First-principles data

Na3Sr2SbO6 (Fddd) was studied in PBE0, where its calculated smallest valence-to-conduction band separation at the same k-point equals 4.92 eV, its mass density equals 4.44 g/cm^3 and its E_compound − E_competing phases equals 5 meV atom⁻¹.
the W3B2(061) surface (#65) was studied in r2SCAN, where its E_surf equals 3.18 J/m2.
rutile TiO2 (P42/mnm) was studied in a symmetry test for piezoelectricity, where its largest ratio of the squared effective piezoelectric coefficient e31,f to the absolute permittivity equals 0.0 GPa, its hydrostatic piezoelectric coefficient d_h equals 0.0 pC/N, its maximum shear piezoelectric coefficient equals 0.0 pC/N and its max. thickness-shear k² equals 0.0 %.
MoTi3C4 (#166) was studied in r2SCAN, where its mass density equals 5.88 g/cm^3, its E_compound − E_competing phases equals 62 meV atom⁻¹, its atomization energy per atom equals 7.02 eV atom⁻¹ and its density of states at the Fermi energy equals 0.24 per eV per atom.
Within Meep, on r2SCAN+rVV10, SnGaSb (#107) is found to have a dense-line contrast of the mask of 92.9 % and a mask-induced best-focus difference between two pitches of 18.4 nm.
powellite (calcium molybdenum oxide) was studied in r2SCAN (remark: without LO-TO splitting), where its highest Γ-point phonon frequency equals 895 cm-1. As measured, CaMoO4 (I41/a) has a highest zone-centre phonon of 880 cm⁻¹ (scheelite, powder, Raman).
titanium diantimonide (#140) was studied in r2SCAN, where its mass density equals 7.42 g/cm^3, its E_compound − E_competing phases equals -38 meV atom⁻¹, its atomization energy per atom equals 3.66 eV atom⁻¹ and its density of states at the Fermi energy equals 0.18 per eV per atom.
Within Boltzmann equation in r2SCAN+rVV10, rock-salt MgS (Fm-3m) is found to have an off-diagonal fraction κ_OD/κ_L at room temperature (BTE, r2SCAN) of 0.98 %, a lattice thermal conductivity anisotropy ratio κ_max/κ_min at room temperature (BTE, r2SCAN) of 1.00, a smallest eigenvalue of the κ_L tensor at room temperature (r2SCAN-BTE) of 19.05 W/(m·K), an average phonon broadening relative to mode frequency at room temperature from the BTE with the r2SCAN functional of 1.21 % and an average lattice thermal conductivity at room temperature (r2SCAN+rVV10) of 19.05 W/(m·K).
Within r2SCAN, NaYO2 (C2/c) is found to have a mass density of 4.40 g/cm^3, an E_compound − E_competing phases of -126 meV atom⁻¹ and an atomization energy per atom of 5.77 eV atom⁻¹.
Ti8ON3 (C2/m) was studied in r2SCAN, where its calculated energy band gap equals 0.00 eV.
PdScSi (#62) was studied in r2SCAN, where its atomic volume equals 16.5 Å³ per atom.
Within HSE06+D3, LiSbS2 (#148) is found to have a calculated energy band gap of 1.54 eV.
zirconium pentatelluride (#63) was studied in r2SCAN+D4 (remark: only rough, in a semimetal), where its second-highest principal plasma energy divided by the highest equals 0.58.
Within r2SCAN, the V2As24O41(110) surface (#16) (remark: perhaps lowered by a distortion) is found to have an E_surf of 0.03 J/m2.
Ni2Gd2O5 (#123) was studied in HSE06, where its calculated smallest valence-to-conduction band separation at the same k-point equals 2.49 eV.
Sn4Au2Pt (#166) was studied in r2SCAN+rVV10, where its formation enthalpy equals -0.22 eV atom⁻¹.
Within r2SCAN, the (0001) surface of Zr5CoSb3 (P63/mcm) is found to have an E_surf of 1.34 J/m2.
NbNaSe2 (#194) was studied in Boltzmann equation in r2SCAN+rVV10, where its off-diagonal fraction κ_OD/κ_L at room temperature (BTE, r2SCAN) equals 1.32 %, its lattice thermal conductivity anisotropy ratio κ_max/κ_min at room temperature (BTE, r2SCAN) equals 2.74, its smallest eigenvalue of the κ_L tensor at room temperature (r2SCAN-BTE) equals 4.62 W/(m·K), its average phonon broadening relative to mode frequency at room temperature from the BTE with the r2SCAN functional equals 0.81 % and its BTE-calculated mean phonon thermal conductivity κ_ph at room temperature using the r²SCAN functional equals 9.96 W/(m·K).
zinc-blende aluminium antimonide was studied in HSE06, where its κ_lat (a axis, 300 K, HSE06 BTE) equals 60.56 W/(m·K), its bb component of the lattice thermal conductivity tensor at room temperature (BTE with HSE06 force constants) equals 60.56 W/(m·K), its κ_L along c at room temperature (HSE06, phonon BTE) equals 60.56 W/(m·K), its κ-weighted median phonon MFP (HSE06, BTE, 300 K) equals 339.1 nm, its mean lattice contribution to the thermal conductivity at room temperature with all elements monoisotopic (Boltzmann equation, HSE06) equals 63.81 W/(m·K) and its four-phonon scattering rate normalized to the total rate for heat-carrying phonons at room temperature (BTE at the HSE06 level) equals 22.8 %. As measured, it has a thermal conductivity of 56 W/(m K) (300 K) and a thermal conductivity of 0.57 W/(cm K), or 57 W/(m K) (300 K, lattice part).
Within r2SCAN, Cs2HfO3 (Cmcm) is found to have an elastic shear modulus of 21 GPa and a Young's modulus of elasticity of 55 GPa.
Within AMSET without the carriers' screening of phonons (r2SCAN's bands fitted to HSE06's, with spin-orbit coupling), chalcopyrite ZnSiAs2 (I-42d) is found to have a Fröhlich scattering fraction for electrons in the impurity-free crystal at 600 K of 90 %, a best-to-worst-axis S²σ ratio at 600 K from AMSET, at the electron concentration that maximizes the best-axis S²σ of 1.2, an AMSET-calculated best-axis power factor (PF) at 600 K, maximized over electron concentration of 74.7 μW/(cm K²), an electron conductivity σ_n at 600 K (10¹⁹ electrons/cm³, AMSET) of 198 S/cm and an electron mobility at n = 10¹⁹ cm⁻³ and 600 K (AMSET) of 124 cm²/(V s).
Within r2SCAN+rVV10, the BiRhNa(201) surface (#62) is found to have an E_surf of 0.76 J/m2.
Within AMSET without the carriers' screening of phonons (r2SCAN's bands fitted to HSE06's, with spin-orbit coupling), CaSb2Te4 (R-3m) is found to have a fraction of hole scattering due to polar phonons in the pure crystal at 600 K of 94 %, a thermoelectric power factor (PF) anisotropy ratio, best/worst axis, with hole doping optimized for the best axis (AMSET, T = 600 K) of 5.2, a maximum p-type power factor along the best axis at 600 K from AMSET of 5.6 μW/(cm K²), a p-type conductivity at p = 10¹⁹ cm⁻³ and 600 K (AMSET) of 34 S/cm and an AMSET carrier mobility at a p-type doping level of 10¹⁹ cm⁻³ and T = 600 K of 21 cm²/(V s).
Tl4Pt2Er5 (#55) was studied in r2SCAN, where its mass density equals 12.86 g/cm^3, its E_compound − E_competing phases equals -10 meV atom⁻¹ and its density of states at the Fermi energy equals 0.50 per eV per atom.